Computed values

According to r²SCAN, triclinic CeHf3O8 [P1, #1] has a mean linear thermal expansion at 300 K of 7.5 ppm/K, a mean linear thermal expansion from 300 to 1000 K of 8.7 ppm/K, a fully quasi harmonic thermal expansion at 300 K of 7.9 ppm/K, a mean Gruneisen parameter at 300 K of 1.67, a thermal pressure at 300 K of 4.6 MPa/K and a zero point swelling of 0.61 % of volume.

According to r²SCAN, cubic ordered In0.25Al0.75P [P-43m, #215] has a mean linear thermal expansion at 300 K of 3.9 ppm/K, a mean linear thermal expansion from 300 to 1000 K of 4.9 ppm/K, a fully quasi harmonic thermal expansion at 300 K of 4.0 ppm/K, a mean Gruneisen parameter at 300 K of 0.61, a thermal pressure at 300 K of 0.98 MPa/K and a zero point swelling of 0.48 % of volume.

At the r²SCAN level, hexagonal Bi2O9Si3 [P63/m, #176] shows a mean linear thermal expansion at 300 K of 5.9 ppm/K, a mean linear thermal expansion from 300 to 1000 K of 6.9 ppm/K, a fully quasi harmonic thermal expansion at 300 K of 6.1 ppm/K, a mean Gruneisen parameter at 300 K of 0.48, a thermal pressure at 300 K of 0.97 MPa/K and a zero point swelling of 0.56 % of volume.

At the r2SCAN+U level, Ca3Cr2Si3O12 [Ia-3d] shows a mean linear thermal expansion at 300 K of 6.8 ppm/K, a mean linear thermal expansion from 300 to 1000 K of 8.4 ppm/K, a fully quasi harmonic thermal expansion at 300 K of 7.0 ppm/K, a mean Gruneisen parameter at 300 K of 1.23, a thermal pressure at 300 K of 3.2 MPa/K and a zero point swelling of 0.81 % of volume. Measurements on Ca3Cr2Si3O12 (Ia-3d) find a linear thermal expansion coefficient of 7.9 10⁻⁶/K (polycrystal, 300 K, zero-pressure value from P-V-T fit).